Calculated properties

## Ba2ZnO3 (space group C2/c)
DFT (r2SCAN) results
formation enthalpy: -2.50 eV atom⁻¹

## Sr2Ir4SnSb3 (space group P-4m2, no. 115), neutral antimony antisite on the iridium site (site 3 of 3), 30-atom cell, from the pure elements
optB88-vdW results
remark: doubtful: it includes the strain energy of another functional's geometry
formation energy E_f: 2.01 eV

## Sc3RhNi2 (space group P4/mmm, no. 123), (1 1 0) facet, 4.4 Å film
hybrid DFT (HSE06) results
remark: doubtful: it includes the strain energy of another functional's geometry
surface energy per unit area: 1.39 J m⁻²

## ZrSi2O6 (space group C2/c, no. 15), (0 0 1) facet, 10.2 Å film
DFT (r2SCAN) results
ionization potential: 6.90 eV

## Ca3Cu2 (space group P4/mbm, no. 127), sodium-for-calcium substitution (6-fold site), 1 in 18
DFT (PBEsol) results
ΔE_sub: 0.77 eV

## ordered Mg0.2Cd0.2Zn0.6Te (space group Imm2, no. 44), (1 0 0) facet, 8.8 Å film
WC results
remark: doubtful: it includes the strain energy of another functional's geometry
surface energy per unit area: 0.35 J m⁻²

## Ni6Zn2N, (111) thin film, about 12 Å thick (on the ordered crystal's own axes), with Cu for the outermost Ni
hybrid DFT (HSE06) results
D(E) averaged from about 0.2 eV below to about 0.2 eV above EF: 0.382 states/eV per atom

## B20 NiSi (space group P213), (001) surface, 8.9 Å film
r2SCAN+rVV10 results
D(E) averaged from about 0.2 eV below to about 0.2 eV above EF: 0.280 states/eV per atom

## Nb3Rh (space group Pm-3n, no. 223), molybdenum-for-rhodium substitution, 1 in 8
DFT (PBEsol) results
remark: doubtful
ΔE_sub: 1.07 eV

## Rh3Ga2S2 (space group R-3m, no. 166)
PBEsol+DMFT results
largest screened d-shell local moment in the paramagnetic phase: 0.034 μ_B
largest instantaneous d-shell magnetic moment: 1.207 μ_B
quasiparticle mass enhancement: 1.077

## WIr (space group P4/mmm)
DFT-LDA results
D(E) averaged from about 0.2 eV below to about 0.2 eV above EF: 0.444 states/eV per atom
⟨vF⟩: 7.896 10⁵ m/s

## Fe2P (diiron phosphide) (space group Pnma, no. 62)
DFT (PBEsol) results
atomic volume: 10.4 A^3/atom
experimental value: Fe2P (P-62m): volume 11.42 Å³/atom (85 K, diffraction)

## Ba3SeTe2 (space group P-3m1, no. 164)
DFT (r2SCAN) results
hole effective mass mh* harmonically averaged over directions: 0.492 m_e

## ordered Rb0.5K0.5SnBi (space group P3m1, no. 156), neutral tin vacancy (site 1 of 2), 24-atom cell
TASK results
calculated maximum gap around the Fermi energy: 0.355 eV
calculated gap between the highest occupied and lowest unoccupied levels: 0.000 eV

## MoSi2-type Ti2Pd, (1 0 1) facet, 11.8 Å film
hybrid DFT (HSE06) results
remark: doubtful: it includes the strain energy of another functional's geometry
surface energy per unit area: 2.24 J m⁻²

## Li4Sr4Bi3Sb (space group I4mm, no. 107)
hybrid DFT (HSE06) results
ΘD (elastic): 224.1 K

## TaVSi (space group Pnma), (001) surface, 3.9 Å film
DFT-LDA results
remark: doubtful: it includes the strain energy of another functional's geometry
surface energy per unit area: 3.28 J m⁻²

## Ni2GeO4 (space group I41/amd), Pt substituting for Ni, 1 in 8
SCAN+rVV10 results
M_tot per cell: 14 μ_B
maximum local spin moment: 1.677 μ_B

## Mg4AgIn5 (space group P4/mmm, no. 123), (1 1 0) facet, 6.8 Å film
DFT (PBEsol) results
remark: doubtful
D(E) averaged from about 0.2 eV below to about 0.2 eV above EF: 0.490 states/eV per atom

## CuSn2As3 (space group Cc, no. 9), silicon-for-arsenic substitution (site 2 of 3), 1 in 18
r2SCAN+D3(BJ)+SOC results
remark: doubtful: it includes the strain energy of another functional's geometry
ΔE_sub: 0.71 eV

## Sr2FeO3F (space group I4mm), neutral F vacancy, 28-atom cell
hybrid DFT (HSE06) results
average outward displacement of the defect's nearest neighbors: -0.009 angstrom
max. displacement of host atoms: 0.362 angstrom

## RuPt2CuAl2 (space group P-4m2, no. 115)
r2SCAN+SOC results
D(E) averaged from about 0.4 eV below to about 0.4 eV above EF: 0.658 states/eV per atom

## Sc5Pt4Ga (space group P4/mmm, no. 123), (1 1 0) facet, 4.6 Å film
hybrid DFT (HSE06) results
remark: doubtful: it includes the strain energy of another functional's geometry
surface energy per unit area: 1.28 J m⁻²

## W2Cr2CN3 (space group P-6m2), Mo substituting for W, 12.5% Mo
r2SCAN+rVV10 results
D(E) averaged from about 0.4 eV below to about 0.4 eV above EF: 0.546 states/eV per atom

## NbPt3Al2 (space group P4/mmm, no. 123), (1 0 1) facet, 13.7 Å film
DFT (PBEsol) results
surface energy per unit area: 2.15 J m⁻²

## Au3In3Sb (space group R-3, no. 148), (0001) facet, 11.2 Å film
hybrid DFT (HSE06) results
WF: 4.21 eV

## VNi (space group P4/mmm, no. 123)
PET-OMat-S (machine-learned potential) results
bulk modulus K: 193 GPa

## Y2HfGa2, (100) thin film, about 14 Å thick (on the ordered crystal's own axes)
HSE03 results
WF: 3.23 eV

## FePd2Au (space group P4/mmm, no. 123)
rMS-RPBEl results
remark: doubtful: it includes the strain energy of another functional's geometry
formation enthalpy: -0.15 eV atom⁻¹

## Zr3S3Se2Te (space group P3m1, no. 156)
HSE06+D3(BJ) results
elastic constant C33: 60.00 GPa
elastic constant C44: 17.88 GPa
Poisson's ratio νH in the Hill approximation: 0.216

## MgRuNiGa (space group F-43m), neutral Ni-on-Ru antisite, 32-atom cell, from the pure elements
DFT (PBEsol) results
formation energy E_f: -0.64 eV

## ordered Cd0.8Zn0.2S, (010) thin film, about 10 Å thick ({110} on the underlying cubic axes), with Te for the outermost S
hybrid DFT (HSE06) results
ionization potential: 5.24 eV